DFT results

Crystal	Space group	Case	Method	Result	measured
(11-20) ordered AlP0.5Sb0.5 surface	R3m	8.2 Å thick film	DFT-PBEsol	surface energy γ 0.62 J m-2	-
TaNb2WRu2	P4mm	Hf(Ta), on 1 of 4 sublattice sites	DFT-r2SCAN	DOS near EF (about ±0.4 eV) 0.775 states/eV per atom	-
Fe3Sn	-	(0001) film, thickness ≈ 8 Å, Ga substituted for the outermost Sn	DFT-PBEsol	magnetic moment 1.69 μ_B/atom	-
GaPO4	I-4	-	DFT-PBEsol	theoretical minimum vertical band gap 5.054 eV	GaPO4 (P3121): band gap 7.1 eV